DFT results

BLYP run on body-centered tetragonal indium metal, -2% uniaxial strain along [001] finished: calculated band gap = 0.00 eV; vs expt.: unstrained In (I4/mmm): band gap 0 eV (a metal, no gap)
optB86b-vdW run on MnCo4Ga3 (R-3m) finished: net moment = 0.57 μB/atom
optB88-vdW run on Ga₃BiSe₄Te₂ (Cm) (remark: doubtful: it includes the strain energy of another functional's geometry) finished: energy of formation = -0.35 eV/atom
DFT (PBEsol) run on Ag₈SF₆ (R3̄), +1% biaxial strain in the (10-10) plane finished: energy relative to the unstrained cell = 0.318 meV/atom, mean in-plane stress, positive in tension = 0.320 GPa
HSE06 hybrid DFT run on Fr₂AgAsCl₆ (Fm3̄m), +2.4% biaxial strain in the (001) plane finished: calculated band gap = 2.07 eV
PBEsol+DMFT run on RhSn (P2₁3) finished: largest lasting moment of a d shell in the paramagnet = 0.000 μB, largest instantaneous moment of a d shell = 1.143 μB, mass enhancement of the quasiparticles = 1.098
PET-MAD-S 1.6+D3(BJ) (machine-learned potential) run on ordered InSb₀.₅P₀.₅ (P4̄m2) finished: lowest optical phonon at the zone centre (negative if imaginary) = 53.30 cm⁻¹, mean lattice thermal conductivity at 300 K = 14.10 W/(m K), lattice thermal conductivity across the c axis at 300 K = 15.19 W/(m K), lattice thermal conductivity along the c axis at 300 K = 11.92 W/(m K), mean lattice thermal conductivity at 300 K with a single isotope of each element = 14.17 W/(m K)
rev-vdW-DF2 run on NbW₃ (Immm) finished: volume = 16.3 Å³/atom
PET-OMat-S (machine-learned potential) run on dicobalt carbide (Co₂C) (Pnnm), -0.75% biaxial strain in the (001) plane finished: volume = 9.1 Å³/atom; vs expt.: unstrained Co2C (Pnnm): volume 9.38 Å³/atom (diffraction)
MACE-MPA-0 (machine-learned potential) run on Ba₂Bi₃ (Immm), -2% biaxial strain in the (001) plane finished: energy relative to the unstrained cell = 8.288 meV/atom, mean in-plane stress, positive in tension = -1.713 GPa
GFN1-xTB (tight binding) run on rhombohedral boron nitride, at 4.5 GPa (remark: without LO-TO splitting) finished: top optical phonon = 1275 cm-1; vs expt.: BN (rhombohedral, ABC stacking, R3m) at ambient pressure: highest zone-centre phonon 1366 cm⁻¹ (powder, Raman spectroscopy)
MACE-MPA-0 (machine-learned potential) run on Mg₂Pb₂SnS₅ (R3m) finished: lowest optical phonon at the zone centre (negative if imaginary) = 29.58 cm⁻¹
BEEF-vdW run on CsRb3K2As2 (P3m1), at 1 GPa finished: density of states within about 0.2 eV of the Fermi level = 0.581 states/eV per atom
HSE06 hybrid DFT run on OsSbS (P2₁/c) finished: calculated band gap = 1.92 eV; vs expt.: band gap 1.2 eV (powder, 300 K, handbook value)
DFT (PBEsol) run on TiNbRu₄Al₂ (P4/mmm) finished: bulk modulus = 238 GPa
DFT (PBEsol) run on SrPtCuZn (R3m) (remark: without LO-TO splitting) finished: top optical phonon = 227 cm-1
r2SCAN meta-GGA run on Ge6SiO8 (F-43m) finished: mean electron mass = 0.57 m_e
DFT (PBEsol) run on FeSi-type PdGa finished: volume = 14.5 Å³/atom; vs expt.: volume 14.68 Å³/atom (295 K, diffraction)
SevenNet-0+D3(BJ) (machine-learned potential) run on Sr₄Sb₂O (I4mm), +1% uniaxial strain along [001] (remark: doubtful) finished: volume = 29.9 Å³/atom
WC+SOC run on rock-salt scandium monoselenide (Fm3̄m), -0.75% biaxial strain in the (110) plane finished: calculated band gap = 0.00 eV
vdW-DF-cx run on CrC₄ (P4/mnc) finished: net moment = 0.47 μB/atom
r²SCAN+D3(BJ) run on As₃PSe₆ (Pm) finished: energy of formation = -0.07 eV/atom
PET-MAD-S 1.6 (machine-learned potential) run on CaZn₂Ga₃ (P6/mmm) finished: lowest optical phonon at the zone centre (negative if imaginary) = 30.85 cm⁻¹
r2SCAN meta-GGA run on Mn3PtC (P-4m2), on the lattice of Mn3PtN finished: density of states within about 0.4 eV of the Fermi level = 0.412 states/eV per atom, highest zone-centre vibration of the computed cell = 683.6 cm⁻¹, largest spin moment on one atom = 3.296 μB